First-principles data

H2O6WZr (space group R-3, #148) / PET-OMAD-S (machine-learned potential) / volume 9.1 A^3/atom
ordered Ge0.9Sn0.1 (space group Imm2, #44) / PET-OMat-S (machine-learned potential) / volume 25.1 A^3/atom
IK (space group Cmcm, #63) / PET-MAD-S 1.6 (machine-learned potential) / volume 41.5 A^3/atom; vs measured: IK (Fm-3m): volume 43.78 Å³/atom (diffraction)
CoSb3 (space group Im-3, #204) / PET-OMAD-S (machine-learned potential) / volume 22.7 A^3/atom; vs measured: volume 23.69 Å³/atom (diffraction)
Bi3Br3Sb4 (space group C2/m, #12) / DFT-PBE / volume 35.0 A^3/atom
ordered In0.8Ga0.2Bi (space group R3m, #160), +1.5% biaxial strain in the (0001) plane / DFT-PBE / volume 39.6 A^3/atom
As2In3P (space group P63mc, #186) / DFT-PBEsol / volume 27.2 A^3/atom
Ba2FeO6Ta (space group P4/mmm, #123) / DFT-PBE (remark: not the ground state) / volume 13.9 A^3/atom
Hf2YZr (space group Pmm2, #25) / revPBE / volume 25.1 A^3/atom
Co4Ge4SrZr (space group C2/m, #12), +0.75% biaxial strain in the (010) plane / DFT-PBEsol / volume 15.5 A^3/atom
Au5CuSn6 (space group P-3m1, #164) / MS2 / volume 21.4 A^3/atom
Ga3O4 (space group Fd-3m, #227), -0.8% uniaxial strain along [001] / MACE-MPA-0 (machine-learned potential) / volume 11.3 A^3/atom